First-principles data

Task: estimate the r²SCAN+D3(BJ) result for cadmium tin copper oxide (Cd2SnCuO4) in Imm2, No. 44 (remark: doubtful: it includes the strain energy of another functional's geometry).
Answer: formation enthalpy -1.0 eV/atom

Task: estimate the GGA-PBEsol result for ytterbium platinum arsenide (YbPtAs) in P-62m, No. 189 (at 6 GPa) (remark: 4f levels left out).
Answer: theoretical bandgap energy 0.0 eV

Q: What does HSE give for manganese iron germanide (Mn2Fe3Ge) in P63/mmc, No. 194?
A: The theoretical bandgap energy is 0.0 eV.

Q: What does GGA-PBEsol give for Ba4Ge3O10 in I4/mmm, No. 139?
A: The formation enthalpy is -2.4 eV/atom.

Task: estimate the GGA-PBEsol result for gold yttrium oxide (AuYO2) in R-3m, No. 166 (remark: doubtful).
Answer: harmonic average of the effective mass of holes over crystal directions 0.523 m₀

Q: What does GGA-PBEsol give for La6C2InSb in Fm-3m, No. 225?
A: The min. optical phonon freq. at Γ (imag. as negative) is 34.64 1/cm.

Task: estimate the rVV10 result for C16H10HgN4S4 in C2, No. 5 ((001) biaxial strain, ε = -2.4%) (remark: doubtful).
Answer: electron effective mass m* 0.57 m₀

Q: What does r²SCAN+D3(BJ) give for C5H3BrN2Te2 in P1 (at 4 GPa)?
A: The theoretical smallest valence-to-conduction band gap at the same k-point is 1.144 eV.

Q: What does OFR2 give for MnS6F2 in C2/m, No. 12 ((010) biaxial strain, ε = -2.4%)?
A: The theoretical bandgap energy is 0.9 eV.

Q: What does LDA (VWN) give for SrPdNiBiSb in P4/nmm?
A: The density of states within about 0.2 eV of the Fermi energy is 0.536 states/eV per atom.

Q: What does MS-B86bl give for CdPbSeTe in P4/nmm (at 4 GPa)?
A: The volume is 27 Å³/atom.

Q: What does PET-OMAD-S (machine-learned potential) give for the Y-Au-Hg compound YAu4Hg2 in I4/mmm, No. 139?
A: The min. optical phonon freq. at Γ (imag. as negative) is 31.61 1/cm.

Task: estimate the PET-OMat-S (machine-learned potential) result for the Ag-In-Sn compound AgInSn in C2/m, No. 12 (remark: doubtful: it relaxed to a cell whose proportions differ from the given one's by over 8%).
Answer: K_0 42 GPa

Q: What does r²SCAN give for W2Fe3As in P63/mmc (remark: doubtful)?
A: The volume is 13 Å³/atom.

Task: estimate the SCAN+rVV10 result for potassium sodium vanadium oxide (KNa2VO4) in I-42m, No. 121.
Answer: volume 15 Å³/atom

Task: estimate the DFT-LDA result for zirconium iron osmium boride (ZrFeOs2B2) in Cmmm, No. 65 (spin-parallel state).
Answer: total magnetic moment per atom 0.2 μB per atom

Task: estimate the r²SCAN result for magnesium tin sulfide (Mg2SnS4) in I-42m, No. 121.
Answer: formation enthalpy -1.1 eV/atom

Q: What does HSE give for Pb4SSeTe2 in Fmmm?
A: The theoretical bandgap energy is 0.7 eV.

Q: What does PBEsol+DMFT give for molybdenum ruthenium iridium oxide (MoRuIrO6) in P-3m1, No. 164 (at 4 GPa)?
A: The largest paramagnetic-state d-shell local moment at long times is 1.843 μB and the largest instantaneous d-electron local moment is 2.177 μB.

Q: What does DFT-LDA give for GaS in P63/mmc (started as wurtzite)?
A: The ⟨v_F⟩ is 6.371 10⁵ m/s.

When CuSbS2 (Pnma) is measured, the volume is 20.70 Å³/atom (diffraction).
Task: estimate the GGA-PBEsol result for copper antimony disulfide in R3m, No. 160.
Answer: volume 23 Å³/atom

Task: estimate the PET-OMAD-S (machine-learned potential) result for In5B3As5Sb3 in R3m, No. 160.
Answer: elastic stiffness coefficient c44 18.61 GPa, Poisson's ratio (Voigt–Reuss–Hill average) 0.382, H_V (empirical estimate) 2.129 GPa, polycrystalline longitudinal sound velocity 3.582 km s⁻¹, polycrystalline transverse sound velocity 1.566 km s⁻¹ and Debye temperature from elastic constants 181.7 K

Task: estimate the HSE result for Cd3SbBr3 in Pm-3m, No. 221 ((111) biaxial strain, ε = -1.2%).
Answer: theoretical bandgap energy 0.0 eV

Q: What does OFR2 give for the Co-Pd-Ni compound Co2PdNi3 in P2/m, No. 10?
A: The total magnetic moment per atom is 1.0 μB per atom.

Task: estimate the GGA-PBEsol result for CdHg2Zn2Se5 in R3m (R3m order with 0% unlike pairs).
Answer: theoretical bandgap energy 0.0 eV

Q: What does MS-B86bl give for ZrAl3-type MnPd3 (remark: not the ground state)?
A: The total magnetic moment per atom is 1.2 μB per atom.

Q: What does GGA-PBEsol give for the Ir-Fe compound Ir3Fe in Cmcm, No. 63 (biaxially strained by +2% in the (001) plane, cell otherwise fixed) (remark: doubtful)?
A: The strain energy E_s is 22.85 meV per atom.

Q: What does rVV10 give for r-boron nitride in R3m, No. 160 (at 3 GPa)?
A: The electron effective mass m* is 0.49 m₀.

Task: estimate the GFN1-xTB (tight binding) result for ZrSi5N8 in F-43m, No. 216.
Answer: min. optical phonon freq. at Γ (imag. as negative) 175.6 1/cm

Measurements on WC (P-6m2) find a volume of 10.38 Å³/atom (300 K, diffraction).
Task: estimate the GGA-PBEsol result for tungsten carbide in P63/mmc, No. 194.
Answer: volume 10 Å³/atom

Q: What does HSE06+D3(BJ) give for NbNO2F6 in C2/m, No. 12 (at 1 GPa)?
A: The theoretical bandgap energy is 6.0 eV.

As measured, Ni3Fe (Pm-3m) has an ordered moment of 2.99 μB (Cu3Au type, for Fe, ordered state).
Task: estimate the DFT-LDA result for L12 Ni3Fe in Pm-3m.
Answer: density of states within about 0.2 eV of the Fermi energy 0.836 states/eV per atom, ⟨v_F⟩ 2.615 10⁵ m/s, spin polarization near the Fermi level -61.91 % and maximum site-projected spin moment 2.706 μB